Simulation summary

| Formula | Space group | Case | Method | Remark | Result | lab value |
|---|---|---|---|---|---|---|
| Ba-Ni-Zn compound Ba6NiZn | P-31c, no. 163 | - | DFT-PBEsol | - | bulk modulus 12 GPa | - |
| calcium zinc oxide (Ca4ZnO5) | I4, no. 79 | - | DFT (r2SCAN) | - | mean electron mass 0.43 electron masses | - |
| black orthorhombic cesium lead iodide | - | (001) in-plane biaxial strain of +1.5%, no out-of-plane cell relaxation | hybrid DFT (HSE06) | - | mean distance to the nearest neighbour 3.357 Å; shortest distance from Cs to its first shell of neighbours 4.012 Å; longest distance from Cs to its first shell of neighbours 4.657 Å | - |
| potassium zinc iodide (KZn2I5) | C2, no. 5 | - | DFT (r2SCAN) | - | energy of formation -1.08 eV per atom | - |
| Cd3Be2STe4 | Cm, no. 8 | +1.5% shear deformation between [010] and [100] | DFT (r2SCAN) | doubtful | hole mass (harmonic mean over directions) 0.323 m_e | - |
| Nb-Au compound NbAu5 | Cmmm, no. 65 | biaxial ε_∥ = +1%, (001) plane | DFT (LDA) | - | density of states within about 0.2 eV of the Fermi level 0.861 states/eV per atom | - |
| C15 NpNi2 | - | - | SOGGA11 | doubtful: the cell isn't fully relaxed | net moment 1.11 μB per atom | saturation moment per atom = 0.367 μB (Laves phase, polycrystal, 5 K, extrapolated to saturation) |
| Zr-Cu-Sn compound Zr6CuSn | Pm-3, no. 200 | - | DFT-PBEsol | without LO-TO splitting | top optical phonon 253 cm⁻¹ | - |
| Mo-Pt compound MoPt7 | I4/mmm, no. 139 | - | MACE-MPA-0 (machine-learned potential) | - | shear modulus (Hill average) 80.76 GPa; Young's modulus (Hill average) 219.8 GPa; elastic constant C11 351.0 GPa; elastic constant C12 220.6 GPa; elastic constant C13 219.6 GPa; elastic constant C33 340.6 GPa | - |
| B2 NiTi | Pm-3m, no. 221 | - | hybrid DFT (HSE06) | - | density of states within about 0.2 eV of the Fermi level 0.833 states/eV per atom; mean Fermi velocity 4.791 10⁵ m/s | - |
| SrRu2Ge2 | I4/mmm | - | DFT (LDA) | - | energy of formation -0.51 eV per atom | - |
| InGaSTe | Ima2, no. 46 | at 4.5 GPa | HISS+SOC | - | mean electron mass 0.42 electron masses | - |
| lanthanum cobalt germanide (LaCoGe) | P4/nmm, no. 129 | biaxial ε_∥ = -2.25%, (001) plane | SevenNet-l3i5 (machine-learned potential) | - | energy relative to the unstrained cell 6.232 meV/atom; mean in-plane stress, positive in tension -2.101 GPa | - |
| calcium vanadium oxide (Ca2VO4) | I-42d, no. 122 | spins antiparallel between neighbouring (001) planes | PBEsol+U | - | largest spin moment on one atom 0.925 μB | - |
| ordered ScSe0.2S0.8 | Immm, no. 71 | - | DFT-PBEsol | - | density of states within about 0.2 eV of the Fermi level 0.530 states/eV per atom; shear modulus (Hill average) 55.53 GPa; Young's modulus (Hill average) 141.8 GPa; Poisson's ratio (Hill average) 0.277; longitudinal speed of sound in a polycrystal 6.635 km/s; transverse speed of sound in a polycrystal 3.687 km/s | - |
| HfZrSe2Te2 | P-3m1 | - | r2SCAN+rVV10 | - | volume 28.3 Å³ per atom | - |
| Cs2TaOBr5 | I4mm, no. 107 | - | DFT-PBEsol | - | hole mass (harmonic mean over directions) 1.116 m_e | - |
| Ge2SnSiO8 | Pmmm, no. 47 | +1% axial strain in the [001] direction | rigid-ion Morse (force field) | - | volume 9.8 Å³ per atom | - |
| ZrSnTeS3 | - | 2D sheet | DFT (r2SCAN) | doubtful | work function 5.70 eV | - |
| TlHF2 | P63/mmc, no. 194 | - | DFT-PBEsol | - | energy of formation -1.71 eV per atom | - |
| NiAs-type zirconium monotelluride | P63/mmc, no. 194 | - | DFT-PBEsol | doubtful | mean Fermi velocity 3.273 10⁵ m/s | - |
| Mo-Ni compound MoNi4 | I4/m, no. 87 | - | r2SCAN+rVV10 | - | volume 11.2 Å³ per atom | volume = 11.66 Å³/atom (diffraction) |
| YLuCd2P2O2 | P2/m, no. 10 | constrained to the YLuZn2P2O2 lattice | DFT (r2SCAN) | - | onset of strong absorption (10 per μm) 3.043 eV; reflectance at 589 nm 27.67 %; refractive index at 589 nm 3.219; extinction coefficient at 589 nm 0.032; refractive index at 193 nm 1.441; extinction coefficient at 193 nm 2.224 | - |
| PdNi2Co2In | P3m1 | - | SevenNet-l3i5 (machine-learned potential) | - | lowest optical phonon at the zone centre (negative if imaginary) 58.97 cm⁻¹ | - |
| Ba4Hf3S10 | I4/mmm | - | hybrid DFT (HSE06) | - | computed smallest direct gap 1.842 eV | - |
| Mo2SSeTe2 | R3m, no. 160 | - | DFT (r2SCAN) | - | hole mass (harmonic mean over directions) 1.063 m_e | - |
| Zr-Ir-Au compound ZrIr2Au | P4/mmm, no. 123 | - | DFT (r2SCAN) | - | elastic constant C13 192.3 GPa; elastic constant C44 142.6 GPa; transverse speed of sound in a polycrystal 2.617 km/s; elastic Debye temperature 343.5 K | - |
| Ag2ZnSnS3Te | Cm, no. 8 | ordered Cm structure with 67% unlike-atom pairs | hybrid DFT (HSE06) | doubtful: it includes the strain energy of another functional's geometry | energy relative to the Cm order with 100% unlike pairs 24.85 meV/atom | - |
| CsIBr6 | P-1 | started as P1 | DFT (r2SCAN) | - | density 3.815 g/cm³; mean distance to the nearest neighbour 2.748 Å; lattice constant a 5.546 Å; lattice constant b 7.182 Å; lattice constant c 8.772 Å; shortest distance from Cs to another atom 3.719 Å | - |
| Co2Pt2PdMn2Ni | C2/m, no. 12 | - | r2SCAN+rVV10 | - | net moment 1.69 μB per atom | - |
| GeAsS3 | C2/m, no. 12 | - | hybrid DFT (HSE06) | doubtful | extinction coefficient at 589 nm 0.000 | - |
| rubidium chloride (RbCl) | R3m, no. 160 | - | r2SCAN+D3(BJ)-ATM | - | computed smallest direct gap 5.461 eV | RbCl (Fm-3m): band gap = 8.3 eV |